According to DFT-PBEsol, Hg1 Se2 Te3 Zn4 (R3m) has a volume of 27.0 Å³ per atom.
According to SevenNet-l3i5 (machine-learned potential), Fe1 Ni3 (I4/mmm) has a volume of 11.0 Å³ per atom. When Fe1 Ni3 (Pm-3m) is measured, the volume is 11.14 Å³/atom (diffraction).
According to r²SCAN+D3(BJ), Ag1 Mg1 Pd2 (P4/mmm) has a volume of 15.5 Å³ per atom.
According to PET-MAD-S 1.6 (machine-learned potential), Al1 B2 In2 N5 (Cm) has a volume of 10.0 Å³ per atom.
According to DFT-r2SCAN, GeC (P3m1) (at 4 GPa) has a volume of 11.7 Å³ per atom.
According to DFT-PBEsol, Co2 O4 Pd1 Si1 (Fmm2) (-1.5% equibiaxial strain in (001)) has a volume of 11.2 Å³ per atom.
At the rev-vdW-DF2 level, h-BN (P63/mmc) (-1.5% equibiaxial strain in (0001)) shows a volume of 8.6 Å³ per atom. Experiment gives unstrained BN (P63/mmc) a volume of 9.04 Å³/atom (diffraction).
According to r²SCAN+D4, C2 Cl3 N1 (P21/c) (P = 1.5 GPa) has a volume of 18.7 Å³ per atom.